a calculation of effective masses (r2SCAN on HSE06's structure, without spin-orbit coupling) predicts that SrCaS2 (space group R-3m) has a minimum eigenvalue of the hole effective-mass tensor of 0.93 mₑ, a highest hole effective mass in any crystal direction of 0.93 mₑ, a vertical energy spacing from the valence band edge to the next band below of 0.02 eV, a minimum same-k energy spacing from the lowest conduction band to the next near the conduction band minimum in r²SCAN of 2.72 eV and a minimum energy spacing between the highest and second-highest valence bands near the band edge of 0.00 eV.

r2SCAN predicts that Al3Pd2La (space group P6/mmm) has a ΔEf of -0.87 eV atom⁻¹.

r2SCAN predicts that Ce2N2Se (space group P-3m1) has a mean atomic volume of 18.7 Å3/atom.

r2SCAN+rVV10 gives Pb2Si2PoO8 (space group C2/m) a computed band-gap energy of 3.45 eV.

phonons alone in PBEsol, at 300 K gives Bi3Ba2 (space group Immm) an electron MFP at 300 K of 3.8 nm.

HSE06 gives Hf2NaN3 (space group I4/mmm) a computed band-gap energy of 2.78 eV.

r2SCAN predicts that PbMgY (space group I4/mmm) has a magnetic moment of 0.00 μB per atom.

r2SCAN predicts that Tc3MoSc2 (space group P6_3/mmc) has a mean atomic volume of 17.1 Å3/atom.

r2SCAN gives pyrite-type platinum diarsenide a mean atomic volume of 18.1 Å3/atom. Experiment gives PtAs2 (Pa-3) a volume of 17.70 Å³/atom (diffraction).

Boltzmann equation in PET-MAD, on a structure that the potential relaxed and DFT didn't predicts that PdBaO2 (space group Cmcm) (temperature: 300) has a directionally averaged lattice contribution to the thermal conductivity at 300 K (MLFF + BTE) of 6.07 W/mK, a largest principal value of the lattice thermal conductivity tensor at 300 K (machine learning interatomic potential, phonon BTE) of 10.04 W/mK, a MLIP-BTE phonon thermal conductivity at 300 K, minimised over all directions of 3.54 W/mK, a κph anisotropy ratio (max/min, 300 K, MLFF + BTE) of 2.84, an average isotopically pure lattice thermal conductivity at 300 K (BTE, machine-learning potential) of 6.22 W/mK and an average phonon linewidth-to-frequency ratio at 300 K from the Boltzmann transport equation with a machine-learned interatomic potential of 2.3 %.

r2SCAN gives TiZn7 (space group Fm-3m) a mass density of 7.14 g cm⁻³, a formation energy with respect to competing phases of 62 meV atom⁻¹, an atomisation energy per atom of 1.92 eV atom⁻¹ and a density of states at the Fermi level of 0.56 per eV per atom.

Boltzmann equation in PET-OMat, on a structure that the potential relaxed and DFT didn't gives hexagonal InErO3 (temperature: 300) a MLIP-BTE fraction of phonon thermal conductivity arising from intermode tunneling at 300 K of 6 %, a MLIP-BTE ratio of four-phonon to total scattering for heat-conducting modes at T = 300 K of 4 % and a κ-weighted median phonon MFP (MLIP, BTE, 300 K) of 65.8 nm.